formula, space group, case, functional, remark, result, experimental value
Ca2ScOsO6, P21/c, -, r²SCAN, -, K0 172 GPa, -
GaTi₂VO₈, P2/c, -, r2SCAN+rVV10, -, mean atomic volume 9.9 Å3/atom, -
LaPtGa₆ (101), P4/mmm, -, r²SCAN, -, specific surface energy 1.03 J/m², -
In₃W₄Se₁₁, P321, -, "the study of doping limits (r2SCAN+rVV10, against HSE06's band edges)", -, p-type pinning energy relative to the VBM -1.25 eV, -
BaCd₄Al₁₂Se₉S₁₂, Cmm2, -, r2SCAN+rVV10, -, modulus of rigidity 22 GPa; elastic modulus 56 GPa, -
ordered InSb₀.₅As₀.₅, P-4m2, -, r2SCAN+rVV10, -, elongation of the Wulff shape 1; flatness of the equilibrium crystal habit 1; proportion of the equilibrium particle surface occupied by the dominant facet type 64 %; Wulff-averaged surface energy 0.60 J/m²; formation energy ΔEf for a 5 nm crystallite -0.106 eV per atom; equilibrium morphology sphericity 0.92, -
Li₈Ca₅MgSi₄N₁₂ (20-1), P2/m, -, r²SCAN, -, specific surface energy 0.81 J/m², -
BaZrN₂, Pna2₁, -, r²SCAN, -, r2SCAN electronic dielectric constant 5.91, -
ScZr₃O₃, Pm-3m, -, r²SCAN, -, magnetization M 0.00 μ_B/atom, -
ordered BSe₀.₅S₀.₅, P2₁/m, start: r²SCAN, G0W0@r2SCAN, -, "lowest direct QP gap from one-shot GW starting from r2SCAN 4.08 eV; energy difference between the lowest direct and fundamental quasiparticle gaps (G₀W₀, r²SCAN starting point) 0.07 eV", -
Be3WN4, P-43m, -, HSE06, -, valence band complexity factor Nv*K* from HSE06 2.8; minimum effective mass of holes over all directions at the HSE06 level 0.91 m_0; maximum effective mass of holes over all directions with the HSE06 hybrid functional 0.91 m_0; smallest HSE06 direct gap between the top two valence bands near the band edge 0.18 eV; assured Nv*K* for holes (HSE06) 2.8; assured hole DOS mass mdh calculated with the HSE06 hybrid functional 1.79 m_0, -
SrMg2Ge2, I4/mmm, -, r²SCAN, -, density 4.00 g/cm³; decomposition energy ΔEd (compound minus competing phases) -9 meV per atom; cohesive energy (E_coh) 3.12 eV per atom; total DOS at the Fermi energy 0.23 per eV per atom, -
KNb₃O₈, P2₁/m, -, DD-r2SCANH with spin-orbit coupling, -, calculated E_gap 5.13 eV, "KNb3O8 (Cmcm): optical gap = 3.7 eV (at an unstated temperature, on a powder)"
In₄Al₅Sb₉, I-4m2, -, r2SCAN+rVV10, -, heat of formation -0.21 eV per atom, -
RbB₄CN₃, C2/c, -, r²SCAN, -, mean atomic volume 14.3 Å3/atom, -
Sr4Ca3Cd4Sb4Te5, R-3m, -, r2SCAN+rVV10, -, heat of formation -1.29 eV per atom, -
NaAc₃GeS₃, Pm-3m, -, r²SCAN, -, heat of formation -1.89 eV per atom, -
Sc₇As₃Se, P4/nmm, -, r²SCAN, -, heat of formation -1.23 eV per atom, -
TlBa₂Ta₃O₁₀, P4/mmm, -, r2SCAN+rVV10, -, mean atomic volume 15.1 Å3/atom, -
Al₂Ge₅O₁₃, P-1, -, G0W0@r2SCAN (with r2SCAN's spin-orbit coupling added), -, calculated minimum direct band gap (G0W0+SOC) 5.37 eV; lowest direct bandgap relative to the fundamental bandgap (one-shot GW with spin-orbit interaction) 0.00 eV, -
Rb₆Fe₆SnSi₁₇O₄₈, P1, -, r2SCAN+U, -, modulus of rigidity 23 GPa; elastic modulus 59 GPa, -
BaPdAs, P2₁3, -, r²SCAN, -, heat of formation -1.07 eV per atom, -
MnCo6Al5, P-3m1, -, r²SCAN, the magnetic order is undecided, maximum local moment m_max 3.22 μB; Js 0.00 T; abs(P(EF)) 0.00 %; energy of the lowest non-ferromagnetic order relative to the ferromagnetic state -2.9 meV per magnetic atom, -
Sc₆Al₄N₃, C2/m, -, r²SCAN, -, modulus of rigidity 83 GPa; elastic modulus 202 GPa, -
PbCd₂Zn₄In₈Se₂₀, P1, -, HSE06, -, calculated E_gap 1.20 eV, -
ordered ScTe₀.₅S₀.₅, R3m, -, r2SCAN+rVV10, -, modulus of rigidity 57 GPa; elastic modulus 142 GPa, -
Mg₂Zn₃TeS₄, P2₁, -, r²SCAN, -, mean atomic volume 22.5 Å3/atom, -
Co₃Ni₄Ga₅, P-3m1, neutral vacant Co site, r²SCAN, -, M_tot(with vacancy) − M_tot(pristine) -1.87 μB, -
Ni₁₇Rh₂O₂₀, P-1, -, r²SCAN, -, K0 207 GPa, -
VW4C5, P63/mmc, -, r²SCAN, -, heat of formation -0.22 eV per atom, -
ordered Mg₀.₇₅Zn₀.₂₅O, Pmmm, Li on the Mg site, "r2SCAN, against HSE06's band edges", -, acceptor transition level of the dopant relative to the valence-band maximum 0.77 eV; deepest defect level measured from the nearest band edge 0.77 eV, -
PtGe₂Te₂I₂Cl₂, P-3m1, -, rev-vdW-DF2, -, magnetization M 0.00 μ_B/atom, -